r²SCAN run on tetragonal SiS2 [I-42d, tetragonal] finished: lattice parameter along the a axis = 5.556 Å, c lattice constant = 8.693 Å [experiment: a = 5.42, c = 8.718 Å (diffraction)]
r²SCAN run on Ru2Al3 [I4/mmm], Na substituting for Ru, 1 in 10 finished: substitution energy E_sub = 3.62 eV
SCAN run on RbNaS(100) [P4/nmm, tetragonal], 4.7 Å thin film (remark: doubtful: it includes the strain energy of another functional's geometry) finished: E_surf = 0.32 J m-2
LDA run on CdHg3Te4 [R3m], In substituting for Hg (site 2 of 3), 1 in 12 (remark: doubtful: it includes the strain energy of another functional's geometry) finished: substitution energy E_sub = 0.09 eV
PBEsol run on CaPtPdGa2(100) [P4/nmm, tetragonal], 8.2 Å thin film finished: E_surf = 1.18 J m-2
PBEsol run on VNICl3, S at the Cl position (site 3 of 3) in a sheet, with 5.56% sulfur (remark: doubtful) finished: VBM depth below vacuum = 6.40 eV
optB88-vdW run on Hf3PtS8 [P2/m, monoclinic], sheet, number of layers: 1 finished: VBM depth below vacuum = 6.61 eV
HSE06 run on MoCu3Se4 [P-43m, cubic], neutral vacancy on the Se sublattice, 32 atoms per supercell (remark: doubtful: the average over energy may be far from the value at the Fermi level itself, and can even change the other way) finished: density of electronic states g(E) within roughly 0.4 eV on either side of the Fermi level = 0.416 states/eV per atom
LDA run on PtAu3(11-20) [P-6m2, hexagonal], 7.0 Å thin film (remark: doubtful) finished: density of electronic states g(E) within roughly 0.2 eV on either side of the Fermi level = 0.531 states/eV per atom
r²SCAN run on Sc4NS(010) [C2/m, monoclinic], 8.4 Å thin film finished: E_surf = 1.55 J m-2
HSE06 run on BaCdOPo [P63mc], (11-20) surface, 4.5 Å film finished: computed direct band gap = 2.795 eV
HSE06 run on Ba3Dy2O5Cl2 [Fmmm] finished: largest local spin magnetic moment μ_spin = 4.892 μB
HSE06 run on Ag8PdZnAl2 [P4mm, tetragonal], pair in the middle configuration (remark: doubtful: it includes the strain energy of another functional's geometry) finished: pairwise interaction energy ΔE_int (positive = repulsive) = -0.195 eV
TM run on TlCl(001) [Fm-3m, cubic], 12.7 Å thin film finished: VBM depth below vacuum = 5.47 eV
HSE06 run on TaCo3(0001) [P63/mmc, hexagonal], 4.1 Å thin film finished: density of electronic states g(E) within roughly 0.2 eV on either side of the Fermi level = 0.282 states/eV per atom, spin polarisation of the electronic states near the Fermi level = -11.85 %, largest local spin magnetic moment μ_spin = 1.443 μB
PBEsol run on Pd8Au3, (100) film, thickness ≈ 8 Å, indexed as {510} in the underlying cubic cell, Ni substituted for the outermost Pd finished: total magnetic moment per atom = 0.18 μB/atom
r2SCAN+SOC run on ZrMoN2(010) [Pnma, orthorhombic], 6.1 Å thin film (remark: doubtful: it includes the strain energy of another functional's geometry) finished: E_surf = 2.39 J m-2
PET-MAD-S 1.6 (machine-learned potential) run on TiNbMo2 [Fm-3m] finished: atomic volume = 16.5 Å3/atom
MS0 run on ZrTa2Ir2Ga2 [R-3m, rhombohedral], neutral vacancy on the Ir sublattice, 28-site supercell, all Δμ = 0 relative to the elemental phases (remark: doubtful: it includes the strain energy of another functional's geometry) finished: formation energy = 4.98 eV
r²SCAN run on B8 MgTe(11-20), 8.4 Å thin film finished: VBM depth below vacuum = 6.05 eV
PBEsol run on Ba2As [Pnma], neutral Ba vacancy (9-fold site), 24-atom cell finished: density of electronic states g(E) within roughly 0.4 eV on either side of the Fermi level = 0.866 states/eV per atom
PBEsol run on BaFe2Se4(100) [I4/m, tetragonal], 11.5 Å thin film (remark: doubtful) finished: E_surf = 0.26 J m-2
TM run on Sr4BiTe3 [Pm-3m], I substituting for Te, 1 in 12 finished: density of electronic states g(E) within roughly 0.4 eV on either side of the Fermi level = 0.495 states/eV per atom
PBEsol run on Sc2As [P4/nmm], (100) surface, 11.8 Å film finished: E_surf = 1.34 J m-2
BEEF-vdW run on TiTaSb(001) [I4/mmm, tetragonal], 21.4 Å thin film finished: work function φ = 3.75 eV
PBEsol run on SnGe3SeTe3 [Cm, monoclinic], Bi at the Ge position (site 3 of 3), 1 of 18 replaced finished: computed HOMO-LUMO energy gap ΔEHL = 0.000 eV
HISS run on Fe3Pt2Ni(101) [P4/mmm, tetragonal], 10.3 Å thin film finished: density of electronic states g(E) within roughly 0.2 eV on either side of the Fermi level = 0.252 states/eV per atom, spin polarisation of the electronic states near the Fermi level = -16.29 %, largest local spin magnetic moment μ_spin = 3.504 μB
r2SCAN+D3(BJ) run on In8TeS3Se4 [Pm, monoclinic], neutral S antisite on the Se site (site 4 of 4), 32 atoms per supercell finished: average outward relaxation of the first-neighbor shell around the defect = -0.029 Å, maximum host-atom displacement = 0.037 Å
LDA run on CaAg2GeS4 [I222, orthorhombic] (remark: doubtful: it includes the strain energy of another functional's geometry) finished: formation energy = -0.73 eV/atom
HISS run on NiCuS4 [C2/c, monoclinic], sheet, 2 layers thick (remark: doubtful: the average over energy may be far from the value at the Fermi level itself, and can even change the other way) finished: density of electronic states g(E) within roughly 0.2 eV on either side of the Fermi level = 0.477 states/eV per atom
r²SCAN run on AlB2P3 [P3m1, trigonal], neutral vacancy on the Al sublattice (site 1 of 2), 36 atoms per supercell finished: average outward relaxation of the first-neighbor shell around the defect = -0.270 Å, maximum host-atom displacement = 0.343 Å
r²SCAN run on Cs2CuMnCl6(100) [I4/mmm, tetragonal], 14.4 Å thin film finished: largest local spin magnetic moment μ_spin = 4.376 μB